Crystal & Symmetry & System & Method & Computed band gap [eV] & measured \\
\hline
Mg3RhAl3Si2 & P-62m & (10-10) surface, 17.4 Å film & HSE06 hybrid DFT & 0.00 & - \\
(10-10)-oriented Mg2Ge surface & No. 189 & 6.2 Å thick & rVV10 & 0.00 & bulk Mg2Ge (Fm-3m): band gap = 0.57 eV (optical indirect gap) \\